First-principles data

Experiment gives Mn (I-43m) at ambient pressure a volume of 12.21 Å³/atom (298 K, diffraction). LDA predicts that hcp Mn (external pressure of 6 GPa) has a volume of 10 Å³/atom. revTPSS predicts that ZrNiGe₂ (Pmc2₁, orthorhombic) has a volume of 16 Å³/atom. PBEsol gives InAlN₂ (Cm, monoclinic) (-2.25% [010] uniaxial strain) a volume of 13 Å³/atom. MACE-MPA-0 (machine-learned potential) predicts that PbGe (I-4m2, tetragonal) has a volume of 26 Å³/atom. Experimentally, In (I4/mmm) has a volume of 26.14 Å³/atom (diffraction). rev-vdW-DF2 predicts that In (I4/mmm) has a volume of 27 Å³/atom. PBE predicts that Cr₂PAs (Pmn2₁, orthorhombic) (+3% [010] uniaxial strain) has a volume of 13 Å³/atom. Experiment gives unstrained WSe2 (P63/mmc) a volume of 20.26 Å³/atom (diffraction). MACE-MPA-0+D3(BJ) (machine-learned potential) predicts that 2H-WSe2 (P63/mmc) (+0.5% biaxial strain in the (0001) plane) has a volume of 21 Å³/atom. GFN1-xTB (tight binding) gives Mo₃ReS₈ (Imm2, orthorhombic) (+0.75% [100] uniaxial strain) (remark: doubtful: it relaxed to a cell whose proportions differ from the given one's by over 8%) a volume of 18 Å³/atom. PBEsol predicts that K₃TaO₈ (I-42m, tetragonal) (-1.5% equibiaxial strain in (001)) has a volume of 15 Å³/atom. Measurements on unstrained CsO (Immm) find a volume of 26.11 Å³/atom (diffraction). vdW-DF-C09 gives CsO (Immm, orthorhombic) (-1% equibiaxial strain in (100)) a volume of 24 Å³/atom. MACE-MPA-0 (machine-learned potential) gives Li8HfO6 (R-3) (+3% uniaxial strain along [0001]) a volume of 9 Å³/atom. PET-OMat-S (machine-learned potential) predicts that CoTe (P6₃/mmc, hexagonal) has a volume of 17 Å³/atom. In experiments on ZnS (F-43m), the volume is 20.51 Å³/atom (diffraction). PBE predicts that zinc-blende ZnS has a volume of 20 Å³/atom. PBE gives Na₂LiSbO₄ (P-6m2, hexagonal) a volume of 14 Å³/atom. r2SCAN+rVV10 gives ReMoO6 (P4212) a volume of 13 Å³/atom. GFN1-xTB (tight binding) predicts that Si₃Ge₂Sn (Imm2, orthorhombic) has a volume of 24 Å³/atom. Measurements on unstrained SiO2 (P3221) find a volume of 12.56 Å³/atom (298 K, diffraction). PBEsol predicts that alpha-quartz SiO₂ (+1% equibiaxial strain in (0001)) has a volume of 13 Å³/atom. As measured, K2CO3 (P21/c) has a volume of 15.71 Å³/atom (diffraction). PET-OMAD-S+D3(BJ) (machine-learned potential) predicts that K2CO3 (P63/mmc) has a volume of 16 Å³/atom. PBE gives WMoSb₂ (P-6m2, hexagonal) (-0.8% equibiaxial strain in (10-10)) a volume of 20 Å³/atom. PBEsol gives VSiC₂ (P6₃mc, hexagonal) a volume of 11 Å³/atom. CHGNet 0.3.0 (machine-learned potential) predicts that Pd₂InSb (Pmma, orthorhombic) (+2% equibiaxial strain in (010)) has a volume of 21 Å³/atom. revPBE predicts that Cs₂CdS₂O₆ (R-3m, rhombohedral) (remark: doubtful: it relaxed to a cell whose proportions differ from the given one's by over 8%) has a volume of 21 Å³/atom. In experiments on unstrained Zr3GeO8 (I-42m), the volume is 10.91 Å³/atom (diffraction). rigid-ion Morse (force field) gives Zr₃GeO₈ (I-42m, tetragonal) (+1% [100] uniaxial strain) a volume of 11 Å³/atom. CHGNet 0.3.0 (machine-learned potential) gives MnFeNiO4 (Imma) (at 7.5 GPa) a volume of 10 Å³/atom. PBE predicts that Zr₄V₄W₃Re (C2/m, monoclinic) (+1% [100] uniaxial strain) has a volume of 18 Å³/atom. PBE predicts that ScInN₂ (P4/mmm, tetragonal) (+2.4% [110] uniaxial strain) has a volume of 12 Å³/atom. When Hg (P21/c) is measured, the volume is 45.13 Å³/atom (diffraction). MACE-MPA-0 (machine-learned potential) gives Hg (P6/mmm, hexagonal) a volume of 30 Å³/atom. MS2 gives Si₃Ge₅ (P3m1, trigonal) a volume of 22 Å³/atom. When CuAlO2 (P63/mmc) at ambient pressure is measured, the volume is 9.99 Å³/atom (diffraction). rigid-ion Morse (force field) predicts that 2H-CuAlO₂ (P6₃/mmc, hexagonal) (external pressure of 10 GPa) has a volume of 9 Å³/atom. Measurements on unstrained SrRuO3 (Pnma) find a volume of 12.08 Å³/atom (diffraction). PBEsol gives tetragonal SrRuO₃ (I4/mcm, tetragonal) (+1.5% equibiaxial strain in (110)) a volume of 12 Å³/atom. PBE+D3(BJ) predicts that Sc₂Bi₂Se₃ (R-3m, rhombohedral) has a volume of 26 Å³/atom. PBE predicts that AgAl₅Se₈ (F-43m, cubic) has a volume of 22 Å³/atom.